triclinic C6H4INO2 (P-1), P = 1.5 GPa | HSE06+D3 | calculated band gap: 3.4 eV
monoclinic Hf3Se4Te2 (C2/m) | HSEsol | calculated band gap: 0.4 eV
orthorhombic TiTaRe3 (Fmm2), P = 20 GPa | WC | calculated band gap: 0.0 eV
SnSb3 (R-3m) | HSE06 | calculated band gap: 0.0 eV
tetragonal B2Al3N4P (I-4m2) | r2SCAN | calculated band gap: 1.5 eV
orthorhombic AgAlTe2 (silver aluminum telluride) (Amm2) | HSE06 | calculated band gap: 0.0 eV; vs measured: AgAlTe2 (I-42d): band gap 2.27 eV (300 K, room-temperature measurement quoted from Tell et al.)
CdCN2 (R-3m), +1.2% shear strain between [11-20] and [0001] | r2SCAN | calculated band gap: 2.8 eV
tetragonal AgCu2BiF8 (I-4), under uniaxial strain of -3.6% in the [110] direction | optB88-vdW | calculated band gap: 0.0 eV
tetragonal NpRh2Ge2 (I4/mmm), biaxially strained by +1.5% in the (110) plane | PBEsol | calculated band gap: 0.0 eV
Hf2PdN (Cmcm), +3% uniaxial strain along [100], other dimensions held | HSE06 | calculated band gap: 0.0 eV
tetragonal PuIn3 (P4/mmm) | HSE06 (remark: not the ground state) | calculated band gap: 0.0 eV
Pb2CdCl6 (P-31m) | r2SCAN+rVV10 | calculated band gap: 3.5 eV
monoclinic Pb3CdSeTe3 (Cm), biaxially strained by +2% in the (001) plane | HSE06 | calculated band gap: 1.2 eV
tetragonal CO2 (carbon dioxide) (P42/mnm) | revTPSS | calculated band gap: 7.0 eV
Ruddlesden–Popper Li2SrNb2O7 (I4/mmm) | PBEsol | calculated band gap: 1.6 eV
ScCr2Ge2 (I4/mmm), -1.5% biaxial strain in the (001) plane | optB88-vdW | calculated band gap: 0.0 eV
tetragonal FeAu4PdSb (P4/mmm) | optPBE-vdW (remark: not the ground state) | calculated band gap: 0.0 eV
rhombohedral AlB6As7 (R3) | HSE06 | calculated band gap: 1.8 eV
cubic Nb2MoAl (Fm-3m) | HSE06 | calculated band gap: 0.0 eV
AuZnAs (F-43m) | SCAN+rVV10 | calculated band gap: 0.0 eV
tetragonal Y2Pt4ZnGa3 (P-4m2), under uniaxial strain of -3.6% in the [110] direction | LDA | calculated band gap: 0.0 eV
orthorhombic MnCoGe | N12 | calculated band gap: 0.0 eV
TiWNiAl5 (P2) | PBEsol | calculated band gap: 0.0 eV
ZrIr6Al (P4/mmm), -1% uniaxial strain along [001] | MGGAC | calculated band gap: 0.0 eV